{"formula": "epsilon-bismuth sesquioxide", "case": "point defect Pb_{Bi}", "xc": "the study of a defect (r2SCAN, against HSE06's band edges)", "formation energy of the defect with the Fermi level at mid-gap, under growth conditions that favour it [eV]": 0.40}
{"formula": "intermetallic KThPt2", "sg": "Pmmn", "xc": "r2SCAN", "atomic volume [Å³/atom]": 27.0}
{"formula": "strontium ruthenium iridium boride SrRuIr2B2", "sg": "Cmmm", "case": "spin-unpolarized", "xc": "r2SCAN", "atomic volume [Å³/atom]": 13.6}
{"formula": "scandium uranium oxide ScUO4", "sg": "P4/mmm", "xc": "r2SCAN", "atomic volume [Å³/atom]": 11.7}
{"formula": "Sr(OH)Br (strontium hydroxide bromide)", "sg": "C2/m", "xc": "r2SCAN", "atomic volume [Å³/atom]": 20.8}
{"formula": "IrB", "sg": "P-6m2", "xc": "r2SCAN+rVV10", "heat of formation [eV atom⁻¹]": -0.20}
{"formula": "La5Rh4P", "sg": "Immm", "case": "(001) surface", "xc": "PET-MAD (on structures that it relaxed, not DFT)", "MLIP activation barrier Ea for N2 dissociation from the gas phase at MLIP-optimized geometries [eV]": 0.36, "dissociation barrier of adsorbed N2 (MLIP, on MLIP-relaxed structures) [eV]": 1.16}
{"formula": "silver cadmium indium sulfide AgCdInS3", "sg": "Cc", "xc": "r2SCAN", "net spin moment [μB per atom]": 0.00}
{"formula": "Ge in −2% strained Si(001) in the presence of Br (Δμ = −0.35 eV)", "xc": "r2SCAN", "surface formation energy [J/m^2]": 0.699, "clearing potential Δμ_clear [eV]": -1.04, "absolute chemical potential offset from the nearest phase boundary [eV]": 0.67, "segregation energy ΔE_seg [eV]": -0.0285}
{"formula": "lithium cadmium chloride Li2CdCl4", "sg": "Imma", "case": "(101) slab", "xc": "band alignment in G0W0 (on r2SCAN's bands)", "G₀W₀ ionisation potential (IP) [eV]": 8.94, "one-shot GW electron affinity at the most stable facet [eV]": 2.39}
{"formula": "iridium gallium germanide Ir3Ga2Ge5", "sg": "I4/mmm", "case": "point defect H_{i}", "xc": "r2SCAN", "H–host binding energy for a single guest atom [eV]": -0.76, "partial atomic volume of a single added H atom [Å³]": 2.2, "change in total magnetization of the cell upon insertion of one H atom [μB]": 0.00}
{"formula": "SnSe (dopant: Na, doping density: 10^18.63/cm³, growth: 500 °C at anion share 1)", "xc": "VASP (PBEsol with hybrid band edges)", "log₁₀ of the hole density in cm⁻³": 19.09, "acceptor binding energy [eV]": 0.00163, "chemical potential excess over saturation [eV]": -0.385}
{"formula": "strontium rhodium tantalum oxide Sr2RhTaO6", "sg": "C2/m", "xc": "r2SCAN", "atomic volume [Å³/atom]": 12.5}
{"formula": "pyrite FeS2", "sg": "Pa-3", "xc": "r2SCAN+rVV10", "atomic volume [Å³/atom]": 13.0, "lab value": "volume 13.25 Å³/atom (diffraction)"}
{"formula": "lithium zinc indium oxide LiZnInO3", "sg": "Imm2", "xc": "r2SCAN", "atomic volume [Å³/atom]": 10.4}
{"formula": "orthorhombic barium metatitanate", "xc": "HSE06", "theoretical min. direct gap [eV]": 4.01, "lab value": "BaTiO3 (tetragonal, P4mm): smallest direct gap 3.05 eV (single crystal, 298 K, from k^2 extrapolation, optical absorption edge)"}
{"formula": "intermetallic Na2LiAu3", "sg": "P63/mmc", "xc": "r2SCAN", "heat of formation [eV atom⁻¹]": -0.45}
{"formula": "LaNiGaGe", "sg": "Cmcm", "xc": "LDA", "heat of formation [eV atom⁻¹]": -0.76}
{"formula": "fluorite-type barium dibromide", "xc": "r2SCAN", "crystal density [g/cm³]": 4.28, "formation energy ΔEcp relative to the most competing phases [meV atom⁻¹]": -830, "atomisation energy per atom [eV atom⁻¹]": 4.11, "lab value": "BaBr2 (Pnma): density 4.78 g/cm³ (298 K), cohesive energy 4.04 eV per atom (heats of formation)"}
{"formula": "lanthanum iridium silicide LaIrSi", "sg": "P213", "case": "(110) slab", "xc": "RPBE", "DFT-RPBE adsorption energy E_ads of N [eV]": -1.09}
{"formula": "H1 In1 Si1 Sr1", "sg": "P-3m1", "case": "(0001) slab", "xc": "r2SCAN+rVV10", "surface energy per unit area [J/m^2]": 0.65}
{"formula": "C2 N1 V6", "sg": "P-31m", "case": "(11-21) slab", "xc": "r2SCAN", "surface energy per unit area [J/m^2]": 2.78}
{"formula": "strontium nickel zirconium oxide Sr2NiZrO6", "sg": "R-3", "xc": "r2SCAN+U", "theoretical min. direct gap [eV]": 1.13}
{"formula": "carbon-doped Al22Ga26N48 subjected to −0.5% strain", "xc": "VASP (PBEsol, Makov-Payne)", "(+/−) level depth [eV]": -0.201, "effective U [eV]": 0.485, "E_opt [eV]": 1.04}